First-principles data

Formula & Space group & System & Method & Result & observed \\
\hline
orthorhombic scandium oxybromide & Pmmn & 2D slab, 2 layers & r2SCAN+D3(BJ) & directional harmonic mean hole mass ⟨1/m$_h$*⟩⁻¹ 1.129 m_0 & - \\
tetragonal Ta$_4$Ru$_2$NiPdSn$_4$ & I$\bar{4}$ & - & MACE-MPA-0 (machine-learned potential) & G$_H$ 52.23 GPa; Young's modulus E in the Hill approximation 142.8 GPa; largest normal-mode wavenumber at the simulation cell's Brillouin-zone center 227.7 1/cm; mixing energy relative to Ta$_2$RuNiSn$_2$ and Ta$_2$RuPdSn$_2$ in the I$\bar{4}$2d structure 3.435 meV per atom; polycrystalline Poisson's ratio ν (Hill average) 0.367; speed of sound (longitudinal, polycrystalline) 4.714 km/s & - \\
tetragonal Pd$_3$AgCu$_2$ & P4/mmm & neutral silver on the copper site, 24-atom cell, from the pure elements & r²SCAN & E$_{form}$ 0.5 eV & - \\
monoclinic Ba$_2$HgAsSb & P2$_1$/m & (0 1 0) face, 9.4 Å film & PBEsol & calculated minimum direct energy gap 0.854 eV & - \\
trigonal Pt$_2$In$_3$ & P$\bar{3}$m1 & hafnium substitutional on indium (11-fold site), 11.1% Hf & r²SCAN & length of lattice vector a 4.573 Å; unit cell dimension c 5.593 Å; average distance from the dopant site to its 11 nearest neighbors 3.004 Å; per-atom volume change ΔV/V$_0$ 0.702 % & - \\
Co3Ga & I4/mmm & (100) surface, 3.6 Å film & HSE06 & calculated energy band gap 0.0 eV & - \\
double perovskite Ca$_2$CoTeO$_6$ & - & - & HSE06 & maximum local spin moment 2.708 μ_B & ordered moment 2.37 μB (for Co, 2.2 K, neutron powder diffraction) \\
tetragonal aluminum sulfide & I4$_1$md & neutral aluminum vacancy, 40-atom cell, S-rich & r²SCAN & E$_{form}$ 2.0 eV & - \\